Simulation summary

Task: estimate the DFT-HSE06 result for LiNbO3-type ZnSnO3.
Answer: computed band gap 2.97 eV
As measured, it has a band gap of 3.4 eV.

Q: What does DFT-PBEsol give for tetragonal SrZrO3 (I4/mcm)?
A: The volume is 13.7 Å³ per atom.
When SrZrO3 (Pnma) is measured, the volume is 13.79 Å³/atom (diffraction).

Task: estimate the PET-OMat-S (machine-learned potential) result for the (11-20) face of Ga3Al2P3As2 (#160) (slab thickness = 3.9 Å).
Answer: surface energy 0.56 J/m²

Task: estimate the revPBE result for a free-standing 2D crystal of WSSe (remark: doubtful).
Answer: ionization energy 4.87 eV